DFT results

Zr$_3$AlC$_2$ MAX phase was studied in HISS, where its density of states N(E) averaged over approximately E$_F$ ± 0.4 eV equals 0.203 states/eV per atom.

Within PBEsol+D3, CaAsH in P21/m (remark: doubtful: the gap is so narrow that the bands may be crossed or inverted) is found to have a calculated bandgap energy of 0.06 eV.

Within DFT (r2SCAN), IrRhZnGa in F-43m (-3% biaxial strain in the (110) plane) is found to have a density of states N(E) averaged over approximately E$_F$ ± 0.2 eV of 0.228 states/eV per atom, an average band velocity magnitude at E$_F$ of 9.645 10⁵ m/s, an E(ε) − E(0) of 34.37 meV atom⁻¹ and an average in-plane stress (σ$_{xx}$ + σ$_{yy}$)/2 (tensile > 0) of -14.60 GPa.

Within DFT-LDA, Mg$_2$In in Pmmn, orthorhombic is found to have a density of states N(E) averaged over approximately E$_F$ ± 0.2 eV of 0.343 states/eV per atom.

Within DFT (r2SCAN), L12 MnPt$_3$ (+1% biaxial strain in the (111) plane) is found to have a density of states N(E) averaged over approximately E$_F$ ± 0.2 eV of 0.718 states/eV per atom, an average band velocity magnitude at E$_F$ of 4.700 10⁵ m/s, a spin polarization near the Fermi level of 19.73 %, a maximum site-projected spin moment of 4.149 μB, an E(ε) − E(0) of 3.808 meV atom⁻¹ and an average in-plane stress (σ$_{xx}$ + σ$_{yy}$)/2 (tensile > 0) of 3.915 GPa. Experimentally, unstrained MnPt3 (Cu3Au type, Pm-3m) has an ordered moment of 3.6 μB (for Mn, 77 K, atomically ordered).

Zn$_2$Si in Fm$\bar{3}$m, cubic (+2% biaxial strain in the (001) plane, other dimensions held) was studied in DFT (r2SCAN), where its density of states N(E) averaged over approximately E$_F$ ± 0.2 eV equals 0.196 states/eV per atom, its average band velocity magnitude at E$_F$ equals 10.15 10⁵ m/s, its E(ε) − E(0) equals 7.037 meV atom⁻¹ and its average in-plane stress (σ$_{xx}$ + σ$_{yy}$)/2 (tensile > 0) equals 3.263 GPa.

Within BEEF-vdW, MoFeCoSi in F$\bar{4}$3m, cubic is found to have a bulk modulus K of 231 GPa.

Ga$_5$AsSb$_4$ in I$\bar{4}$m2, tetragonal was studied in DFT (r2SCAN), where its frequency of the lowest Γ-point optical mode (negative values denote imaginary frequencies) equals 48.75 1/cm, its average lattice thermal conductivity at 300 K equals 21.56 W/mK, its phonon thermal conductivity perpendicular to the c-axis at 300 K equals 24.05 W/mK and its directionally averaged lattice thermal conductivity at 300 K without isotope scattering equals 21.98 W/mK.

Within DFT (PBEsol), MgScInAl in Pmmm, orthorhombic is found to have a ν (Hill average) of 0.197, a polycrystalline longitudinal elastic wave velocity v$_l$ of 5.630 km s⁻¹, a S-wave velocity of the polycrystalline material of 3.458 km s⁻¹ and an elastic Debye temperature θ$_D$ of 420.1 K.

Within DFT (PBEsol), TaNi$_5$ in Cmmm, orthorhombic is found to have a density of states N(E) averaged over approximately E$_F$ ± 0.2 eV of 0.803 states/eV per atom, a Voigt–Reuss–Hill shear modulus of 101.5 GPa, an E$_{VRH}$ of 266.5 GPa, a ν (Hill average) of 0.313, a polycrystalline longitudinal elastic wave velocity v$_l$ of 5.687 km s⁻¹ and a S-wave velocity of the polycrystalline material of 2.969 km s⁻¹.

Within DFT-LDA, Cu$_5$Ge in R32, rhombohedral (+2.4% biaxial strain in the (0001) plane, other dimensions held) is found to have a density of states N(E) averaged over approximately E$_F$ ± 0.2 eV of 0.289 states/eV per atom, an E(ε) − E(0) of 14.79 meV atom⁻¹ and an average in-plane stress (σ$_{xx}$ + σ$_{yy}$)/2 (tensile > 0) of 7.777 GPa.

Within DFT (PBEsol), SrCa$_5$P$_3$At$_3$ in Cm, monoclinic is found to have a calculated E$_g$^dir of 1.819 eV.

Ir2InCd in P4/mmm was studied in DFT (r2SCAN), where its mass density equals 15.31 g/cm3, its mean nearest-neighbour (NN) spacing equals 2.771 Å, its lattice constant a equals 3.208 Å, its c-axis lattice parameter equals 6.444 Å and its mean bond length between the Cd site and its 8 nearest neighbours equals 2.806 Å.

Within DFT (PBEsol), Cd2Mg3S2Te3 in R3m (+2% biaxial strain in the (0001) plane) is found to have an E(ε) − E(0) of 5.269 meV atom⁻¹ and an average in-plane stress (σ$_{xx}$ + σ$_{yy}$)/2 (tensile > 0) of 1.411 GPa.

Within DFT (PBEsol), IrF3 in R-3c is found to have an enthalpy of formation of -1.25 eV atom⁻¹. In experiments on it, the formation enthalpy is -1013 kJ/mol for Ir2F6 (0 K).

Within r²SCAN+D3(BJ), Na$_2$PdH$_6$ in Fm$\bar{3}$m, cubic (+2% uniaxial strain along [001]) is found to have a V/N of 10.4 Å^3/atom.